{"compound": "PtSe2Te2Ti", "space_group": "Pm", "system": "isolated sheet, 2 layers", "method": "DFT-LDA", "density of states within about 0.2 eV of the Fermi level [states/eV per atom]": 0.277}
{"compound": "GaN6Sc4Y", "space_group": "P2/m", "system": "V_{Sc}[0] center (site 2 of 2), 24-atom cell", "method": "DFT (PBE)", "mean outward shift of the defect site's first shell of neighbours [Å]": 0.113, "largest shift of a host atom [Å]": 0.311}
{"compound": "FeCoPd", "space_group": "I4mm", "system": "(100) surface, 7.2 Å film", "method": "DFT (PBEsol)", "net moment [μB/atom]": 1.73}
{"compound": "ordered Sn0.5Ge0.5", "space_group": "Fmmm", "system": "(100) surface, 8.2 Å film", "method": "MS2", "remark": "doubtful", "density of states within about 0.2 eV of the Fermi level [states/eV per atom]": 0.515}
{"compound": "trigonal Te", "space_group": "P3121", "system": "(0001) surface, 11.9 Å film", "method": "DFT (PBE)", "remark": "doubtful", "mean distance to the nearest neighbour [Å]": 3.104, "distance between the film's outermost nuclei [Å]": 9.441, "shortest distance between two atoms [Å]": 3.103}
{"compound": "AsO14Sb3Si2", "space_group": "P3", "method": "DFT (PBE)", "energy of formation [eV/atom]": -1.50}
{"compound": "PdPtSTe", "space_group": "R3m", "system": "isolated sheet, 3 layers", "method": "DFT-LDA", "calculated band gap [eV]": 0.00}
{"compound": "ordered Ga0.4Al0.6Sb", "space_group": "C2", "system": "(100) surface, 19.4 Å film", "method": "PW91", "electron affinity [eV]": 3.92}
{"compound": "C16 NiZr2", "space_group": "I4/mcm", "system": "Zr_{Ni}[0] center, 24-atom cell", "method": "DFT (PBE)", "mean outward shift of the defect site's first shell of neighbours [Å]": 0.121, "largest shift of a host atom [Å]": 0.134}
{"compound": "MoTaW", "space_group": "Fmm2", "system": "(100) surface, 8.0 Å film", "method": "DFT (PBE)", "work function [eV]": 4.06}
{"compound": "O9Pb3SnTi2", "space_group": "P4mm", "system": "V_{Ti}[0] center (site 2 of 2), 30-atom cell", "method": "r2SCAN meta-GGA", "mean outward shift of the defect site's first shell of neighbours [Å]": 0.128, "largest shift of a host atom [Å]": 0.356}
{"compound": "ordered ZnS0.25Se0.25Te0.5", "space_group": "P-42m", "system": "S_{i}[0] center, 32-atom cell", "method": "r2SCAN meta-GGA", "largest shift of a host atom [Å]": 1.024}
{"compound": "FeSi-type AlPt", "system": "H_{i}[0] center, 32-atom cell", "method": "r2SCAN meta-GGA", "density of states within about 0.4 eV of the Fermi level [states/eV per atom]": 0.104}
{"compound": "S phase (Al2CuMg)", "method": "r2SCAN meta-GGA", "energy of formation [eV/atom]": -0.20, "experiment": "formation enthalpy -63.3 kJ/mol"}
{"compound": "O3SrTi", "space_group": "P4/mbm", "system": "F_{O} center (site 2 of 2), 1 in 18", "method": "vdW-DF-C09", "remark": "doubtful", "net spin moment of the cell [μB]": 0.013, "largest spin moment on one atom [μB]": 0.003}
{"compound": "ordered Mg0.5Zn0.5Se", "space_group": "R3m", "system": "(11-20) surface, 4.1 Å film", "method": "PBEsol+D3", "surface energy [J/m2]": 0.61}
{"compound": "Pt2AgCu4Al3", "space_group": "Cm", "method": "DFT (PBE)", "shortest distance between two atoms [Å]": 2.445}
{"compound": "Al5InGa2P6As2", "space_group": "P1", "method": "DFT (PBEsol)", "volume [Å³/atom]": 21.5}
{"compound": "O3W", "space_group": "P-421m", "system": "Nb_{W} center, 1 in 8", "method": "DFT (PBE)", "lattice constant a [Å]": 7.672, "lattice constant c [Å]": 3.932, "mean distance from the doped site to its 6 nearest neighbours [Å]": 1.992, "change in volume per atom [%]": 0.807}
{"compound": "Se4SnZr", "space_group": "P2/m", "system": "isolated sheet, 2 layers", "method": "DFT-LDA", "density of states within about 0.2 eV of the Fermi level [states/eV per atom]": 0.247}
{"compound": "ordered In0.5Ga0.5N", "space_group": "P-4m2", "system": "under -0.5% of biaxial strain in the (001) plane (on the ordered crystal's own axes)", "method": "PBE+D3(BJ)", "calculated widest gap near the Fermi level [eV]": 0.478, "calculated gap between filled and empty levels [eV]": 0.478, "experiment": "In0.5Ga0.5N (alloy, wurtzite, P63mc): band gap 1.75 eV (film, 295 K, optical absorption)"}
{"compound": "CuAu-ordered Al0.5In0.5As", "method": "DFT (PBEsol)", "elastic Debye temperature [K]": 292.0}
{"compound": "KH2N", "space_group": "P42/ncm", "system": "(100) surface, 7.4 Å film", "method": "DFT (PBEsol)", "surface energy [J/m2]": 0.14}
{"compound": "ordered ZrSe0.25S1.75", "system": "isolated sheet", "method": "HSE06@PBE", "ionization energy [eV]": 6.86}
{"compound": "CNbTa", "space_group": "P3m1", "system": "Sc_{Nb} center, 1 in 9", "method": "r2SCAN meta-GGA", "density of states within about 0.4 eV of the Fermi level [states/eV per atom]": 0.355}
{"compound": "Hf2S2Se4Zr", "space_group": "Cm", "system": "isolated sheet, 1 layer", "method": "rVV10", "cleavage energy [J/m2]": 0.37}
{"compound": "Bi2Te2S", "system": "sheet", "method": "DFT (PBE)", "electron affinity [eV]": 4.44}
{"compound": "AuRbS", "space_group": "Cmcm", "system": "(100) surface, 9.9 Å film", "method": "PBEsol+D3(BJ)", "surface energy [J/m2]": 0.51}
{"compound": "AlRu", "system": "thin (110)-oriented layer, about 8 Å thick", "method": "DFT (PBEsol)", "work function [eV]": 4.76}
{"compound": "GaP", "system": "thin (10-10)-oriented layer, about 10 Å thick, with Sb for the outermost P", "method": "DFT (PBE)", "remark": "doubtful", "density of states within about 0.2 eV of the Fermi level [states/eV per atom]": 0.122}
{"compound": "Sb4Se3Te3", "space_group": "Pmn21", "system": "sheet, 1 layer", "method": "PBE+D3(BJ)", "ionization energy [eV]": 4.45}
{"compound": "Cd2Cl6Mg", "space_group": "P-31m", "system": "isolated sheet, 1 layer", "method": "GLLB-SC", "remark": "doubtful", "hole mass (harmonic mean over directions) [m_e]": 1.605}